DFT results

| formula | symmetry | theory | remark | result | experimental value |
|---|---|---|---|---|---|
| tiemannite (mercury selenide) | - | HSE06+D3 | - | length of lattice vector a 6.087 angstrom | a = 6.08 Å |
| α-Ti | P63/mmc | PBE0 | - | volume per atom 17 Å³ per atom | volume = 17.66 Å³/atom (diffraction) |
| monoclinic WO3 | P21/c | PBEsol | - | enthalpy of formation -2.2 eV/atom | formation enthalpy = -842.7 kJ/mol (monoclinic, 298 K) |
| 3R-CuLaO2 | - | revPBE | without LO-TO splitting | highest-frequency Γ mode without LO–TO splitting 605 cm^-1 | highest zone-centre phonon = 652 cm⁻¹ (3-layer polytype, powder, Raman) |
| kamiokite (Fe2Mo3O8) | - | AM05 | - | length of lattice vector a 5.747 angstrom; c 9.820 angstrom | a = 5.781, c = 10.06 Å (kamiokite) |
| monoclinic HfO2 | P21/c | PBE | - | length of lattice vector a 5.161 angstrom; c 5.352 angstrom; β 99.65 degrees | a = 5.116, b = 5.172, c = 5.295 Å (on the paper's own axes) |
| kyawthuite (bismuth antimonate) | No. 15 | revPBE | the highest of several in any direction | ν_LO(Γ) 670 cm^-1 | - |
| 9R-barium ruthenate | No. 166 | rVV10 | - | site-resolved spin magnetic moment of Ru 0.62 Bohr magnetons | - |